Calculated properties

formula; symmetry; system; theory; mean atomic volume [Å^3/atom]; observed
FeLa₃O₆; Cmc2₁, No. 36; nonmagnetic calculation; PBEsol; 15.2; -
Cd2HgS3; I4/mmm; -; r2SCAN; 20.7; -
SnAu₂U; R3̄m, No. 166; uniaxial strain ε = +0.75% along [11̄00]; PBEsol; 20.9; unstrained SnAu2U (Fm-3m): volume 21.10 Å³/atom (diffraction)
BiRh₃Mn₂; P3̄m1, No. 164; -; vdW-DF-C09; 15.4; -